Ti₃Bi (P6₃/mmc) by DFT (r2SCAN) → density of states within about 0.2 eV of the Fermi level 1.481 states/eV per atom
rock-salt TiN (Fm3̄m) by DFT (PBE) → density of states within about 0.2 eV of the Fermi level 0.421 states/eV per atom, mean Fermi velocity 7.095 10⁵ m/s
CsCl-type ZrRh by revTPSS → density of states within about 0.2 eV of the Fermi level 0.963 states/eV per atom, mean Fermi velocity 5.451 10⁵ m/s
RuCoNiSi₆ (Imm2), -0.5% biaxial strain in the (001) plane by DFT (PBE) → density of states within about 0.2 eV of the Fermi level 0.370 states/eV per atom, energy relative to the unstrained cell 0.570 meV/atom, mean in-plane stress, positive in tension -1.251 GPa
WNbCN (Pmm2) by DFT (PBEsol) → density of states within about 0.2 eV of the Fermi level 0.120 states/eV per atom
WVN₂ (Imm2) by DFT (PBEsol) → density of states within about 0.2 eV of the Fermi level 0.489 states/eV per atom, mean Fermi velocity 4.095 10⁵ m/s
L10 CoPt (P4/mmm) by DFT (PBEsol) → density of states within about 0.2 eV of the Fermi level 1.166 states/eV per atom, mean Fermi velocity 3.718 10⁵ m/s, spin polarisation near the Fermi level -64.92 %, largest spin moment on one atom 1.913 μB; vs experimental value: ordered moment 1.7 μB (for Co, on a powder)
NbSnS₂Se₂, isolated sheet by DFT-LDA → density of states within about 0.2 eV of the Fermi level 0.457 states/eV per atom
Pt₃Zn₃Sn₂ (Pmm2) by DFT (PBEsol) → density of states within about 0.2 eV of the Fermi level 0.346 states/eV per atom
CoNiAl2 (Pm) by LAK → density of states within about 0.2 eV of the Fermi level 0.536 states/eV per atom, spin polarisation near the Fermi level -34.54 %, largest spin moment on one atom 1.333 μB
Ru5Pt (P-6m2), +1.5% biaxial strain in the (0001) plane, other dimensions held by DFT (PBE) → density of states within about 0.2 eV of the Fermi level 1.004 states/eV per atom, energy relative to the unstrained cell 13.26 meV/atom, mean in-plane stress, positive in tension 9.709 GPa
L10 FeNi (P4/mmm), -2% biaxial strain in the (001) plane by PW91 → density of states within about 0.2 eV of the Fermi level 0.633 states/eV per atom, mean Fermi velocity 4.619 10⁵ m/s, spin polarisation near the Fermi level -19.25 %, largest spin moment on one atom 2.466 μB; vs experimental value: unstrained Fe0.5Ni0.5 (alloy, Fm-3m): ordered moment 2.6 μB (for Fe, neutron diffraction and magnetometry)
BaZrAu₄Al₄ (P4mm), at 6 GPa by DFT (PBE) → density of states within about 0.2 eV of the Fermi level 0.502 states/eV per atom
TaP (P6̄m2) by DFT (PBE) → density of states within about 0.2 eV of the Fermi level 0.149 states/eV per atom, mean Fermi velocity 3.960 10⁵ m/s
RuCoPdNi (Pmmm), +3% biaxial strain in the (001) plane, other dimensions held by DFT (PBE) → density of states within about 0.2 eV of the Fermi level 1.208 states/eV per atom, spin polarisation near the Fermi level -29.97 %, largest spin moment on one atom 1.940 μB, mean in-plane stress, positive in tension 10.80 GPa
BiNiO₃ (R3c), +1.6% biaxial strain in the (0001) plane, other dimensions held by revPBE → density of states within about 0.2 eV of the Fermi level 0.570 states/eV per atom, energy relative to the unstrained cell 6.404 meV/atom, mean in-plane stress, positive in tension 5.051 GPa
LiMo3S6 (P-3m1) by DFT (r2SCAN) → density of states within about 0.2 eV of the Fermi level 0.531 states/eV per atom
WZrS₃Se (P3m1) by DFT-LDA → density of states within about 0.2 eV of the Fermi level 0.282 states/eV per atom
WZrS₂Te₂ (P6̄m2), on the lattice of WReS2Te2 by r2SCAN+D3(BJ) → density of states within about 0.2 eV of the Fermi level 0.602 states/eV per atom
Ti₂ScBiO₆ (R3) by DFT (PBEsol) → density of states within about 0.2 eV of the Fermi level 0.482 states/eV per atom
TiBiSc2O6 (R32) by AM05 (remark: doubtful) → density of states within about 0.2 eV of the Fermi level 0.400 states/eV per atom
SbTiO₃ (P4mm) by PBE+rVV10L+U → density of states within about 0.2 eV of the Fermi level 0.160 states/eV per atom, spin polarisation near the Fermi level 74.72 %, largest spin moment on one atom 0.763 μB
Co4HfZrSi4 (C2/m), +3% uniaxial strain along [100] by DFT (PBEsol) → density of states within about 0.2 eV of the Fermi level 0.501 states/eV per atom, energy relative to the unstrained cell 10.10 meV/atom, uniaxial stress, positive in tension 8.271 GPa
PtPdSi2 (Pmn21) by r2SCAN+rVV10 → density of states within about 0.2 eV of the Fermi level 0.215 states/eV per atom